Simulation summary

Formula & Space group & Method & Result & expt. \\
\hline
Cl6NiRbSc & P312, No. 149 & r2SCAN+U+rVV10 & Ni local moment 1.69 μ_B; Cl local moment 0.04 μ_B & - \\
Am6MoO12 & R-3 & DFT-r2SCAN & Am local moment 5.27 μ_B; Mo local moment 0.34 μ_B & - \\
MnNa3S6Sc2 & C2/m, No. 12 & DFT-r2SCAN & Mn local moment 3.74 μ_B & - \\
Ir3PtV2 & Cmmm, No. 65 & DFT-r2SCAN & V local moment 0.84 μ_B; Pt local moment -0.05 μ_B & - \\
AmS4Tl5 & C2/m, No. 12 & r2SCAN+rVV10 & Am local moment 5.84 μ_B & - \\
Eu2HN & R-3m, No. 166 & DFT-r2SCAN & Eu local moment 6.60 μ_B; N local moment -0.22 μ_B & - \\
C10H10CoN4O4 & P21/c, No. 14 & r2SCAN+rVV10 & Co local moment 2.59 μ_B & - \\
Eu2Cu(SO4)2(OH)4 & P21/c & r2SCAN+U & Eu local moment 6.05 μ_B; Cu local moment 0.63 μ_B & - \\
Np2Rb3S6Sc & C2/m, No. 12 & r2SCAN+rVV10 & Sc local moment 0.06 μ_B; Np local moment 3.62 μ_B & - \\
Ba4Nb3O12Zn & Im-3m, No. 229 & DFT-r2SCAN & Nb local moment 0.15 μ_B & - \\
ZrTaFeRu & P4mm & DFT-r2SCAN & Zr local moment -0.18 μ_B; Ta local moment -0.21 μ_B; Fe local moment 1.74 μ_B; Ru local moment 0.05 μ_B & - \\
AlCo4S8 & F-43m, No. 216 & DFT-r2SCAN & Co local moment 0.15 μ_B & - \\
Cu2MnS8Ti3 & R-3m, No. 166 & DFT-r2SCAN & Cu local moment -0.04 μ_B; Mn local moment 3.92 μ_B; Ti local moment 0.22 μ_B & - \\
Ba2CeUSe6 & P21/c & r2SCAN+rVV10 & Ce local moment -0.99 μ_B; U local moment 1.35 μ_B & - \\
CoFe14Ir & Cmmm, No. 65 & DFT-r2SCAN & Co local moment 1.95 μ_B; Ir local moment 0.71 μ_B & - \\
O4PtRh & P2/m, No. 10 & DFT-r2SCAN & Pt local moment 0.10 μ_B; Rh local moment 0.38 μ_B & - \\
NiSi2Y2 & C2/m, No. 12 & DFT-r2SCAN & Ni local moment 0.03 μ_B & - \\
Fe3Pt & Pmmm & DFT-r2SCAN & Pt local moment 0.47 μ_B & Fe3Pt (Cu3Au type, Pm-3m): ordered moment = 0.5 μB (for Pt, 4.2 K, atomically ordered) \\
Cr5S2Se6 & P-3m1, No. 164 & DFT-r2SCAN & Se local moment -0.12 μ_B; S local moment -0.10 μ_B & - \\
BaSbSc & I4/mmm, No. 139 & r2SCAN+rVV10 & Ba local moment 0.07 μ_B; Sc local moment 0.48 μ_B; Sb local moment -0.03 μ_B & - \\
PaS6U2 & Immm, No. 71 & DFT-r2SCAN & Pa local moment 0.27 μ_B; U local moment 2.24 μ_B & - \\
O4PdRh & P21/c, No. 14 & DFT-r2SCAN & Rh local moment 0.44 μ_B & - \\
MnO2 & R-3m, No. 166 & r2SCAN+U+rVV10 & Mn local moment 2.70 μ_B; O local moment -0.05 μ_B & MnO2 (rutile, P42/mnm): ordered moment = 2.34 μB (for Mn, neutron scattering) \\
Fe2MnNi & I4/mmm, No. 139 & DFT-r2SCAN & Mn local moment -3.44 μ_B; Fe local moment 2.72 μ_B; Ni local moment 0.35 μ_B & - \\
BFe2Ni & Pnma, No. 62 & DFT-r2SCAN & Fe local moment 2.51 μ_B; Ni local moment 0.43 μ_B; B local moment -0.16 μ_B & - \\
Ba2RhZn & R3m & r2SCAN+rVV10 & Rh local moment 0.05 μ_B & - \\
Ir6MnV & P4/mmm, No. 123 & DFT-r2SCAN & V local moment 0.41 μ_B; Mn local moment 3.50 μ_B & - \\
ClO3PuTi & C2/m, No. 12 & DFT-r2SCAN & Pu local moment 4.26 μ_B; Ti local moment 0.05 μ_B & - \\
CrV5O12 & C2 & r2SCAN+U & Cr local moment 2.43 μ_B & - \\
CaLa2NiPt8 & R-3m, No. 166 & DFT-r2SCAN & Ni local moment 0.57 μ_B & - \\
Cl8Co2PbTl & R-3, No. 148 & r2SCAN+U+rVV10 & Pb local moment 0.06 μ_B; Co local moment 2.60 μ_B & - \\
Mn15NiO32 & R-3m, No. 166 & r2SCAN+U & Ni local moment 0.19 μ_B & - \\